Simulation summary

According to rigid-ion Morse (force field), ZnO (F-43m) has a V/N of 11.7 Å³/atom. When ZnO (P63mc) is measured, the volume is 11.90 Å³/atom (293 K, diffraction).

According to SevenNet-0 (machine-learned potential), cubic barium zirconate (Pm-3m) has a V/N of 15.4 Å³/atom. Experimentally, BaZrO3 (Pm-3m) has a volume of 14.73 Å³/atom (diffraction).